Benchmark for Fe(C4H8O2)Cl2·2H2O (P21/c)

Volume: experiment: 10.00 Å³/atom (100 K, diffraction) | calculated: r2SCAN+rVV10 9.51 Å³/atom